crystal  symmetry  case  functional  remark  result  expt.
AlIn3P4  Pmmm  -  PET-MAD-S 1.6 (machine-learned potential)  -  V/N 20.4 Å³ per atom  -
potassium germanium triiodide  R3m  -  PET-OMat-S (machine-learned potential)  without LO-TO splitting  top zone-centre optical mode 150 cm-1  -
Ni2Ta3Si  Fd-3m  at p = 10 GPa  r²SCAN  doubtful: the average over energy may be far from the value at the Fermi level itself, and can even change the other way  density of electronic states g(E) within roughly 0.4 eV on either side of the Fermi level 0.772 states/eV per atom  -
bcc cobalt metal  -  -  GGA-PBEsol  -  density of electronic states g(E) within roughly 0.2 eV on either side of the Fermi level 1.499 states/eV per atom; mean magnitude of the group velocity on the Fermi surface 3.168 10⁵ m/s; spin polarization around the Fermi energy -81.00 %; maximum site-projected spin moment 1.818 Bohr magnetons; energy with respect to the hexagonal close-packed structure 113.7 meV per atom  Co (Im-3m): ordered moment = 1.7 μB (film, for Co)
sphalerite (zinc monosulfide)  -  -  Stillinger-Weber (force field)  -  incompressibility 79 GPa  bulk modulus = 77.6 GPa (zincblende)
InFeO3  Pm-3m  -  GGA-PBE  -  lowest optical-branch frequency at the BZ center (negative for an imaginary mode) -105.5 cm-1  -
AlInCu2O4  P-3m1  (0001) plane strained biaxially by +0.8%  GGA-PBEsol  doubtful  hole conductivity effective mass (directional harmonic mean) 3.131 mₑ  -
AlBi2ScO6  Imm2  -  GGA-PBE  -  calculated VBM–CBM gap 1.71 eV  -
TaZrC2  Pmm2  (001) plane strained biaxially by -0.75%  SevenNet-l3i5 (machine-learned potential)  -  strain energy per atom 2.273 meV per atom; direction-averaged in-plane stress σip (positive for tension) -4.027 GPa  -
CuGaS2  P3m1  +2% biaxial strain in the (0001) plane, other dimensions held  GGA-PBEsol  -  first-shell S bond distance (max.) 2.429 angstrom  -
TaNbCo6  P-6m2  +1.5% uniaxial strain along [11-20]  PET-OMat-S (machine-learned potential)  -  strain energy per atom 2.110 meV per atom; applied uniaxial stress (σ > 0 for tension) 3.756 GPa  -
Mo4SSe7  Pm  (001) plane strained biaxially by -1.5%  PET-MAD-S 1.6+D3(BJ) (machine-learned potential)  -  V/N 19.9 Å³ per atom  -
Cd7S2Se5  Immm  -  PET-MAD-S 1.6 (machine-learned potential)  -  Voigt–Reuss–Hill shear modulus 31.84 GPa; Young's modulus (Voigt–Reuss–Hill average) 82.71 GPa  -
Al3Zr4C6  P63/mmc  [11-20] axis strained uniaxially by -1%  r²SCAN  -  calculated VBM–CBM gap 0.00 eV  -
MoNbN2  P-3m1  (0001) plane strained biaxially by +1%  AM05  -  density of electronic states g(E) within roughly 0.2 eV on either side of the Fermi level 0.388 states/eV per atom; mean magnitude of the group velocity on the Fermi surface 6.018 10⁵ m/s; strain energy per atom 4.664 meV per atom; direction-averaged in-plane stress σip (positive for tension) 6.901 GPa  -
Co7Mo3Nb3  R3m  -  MACE-MPA-0 (machine-learned potential)  -  incompressibility 212 GPa  -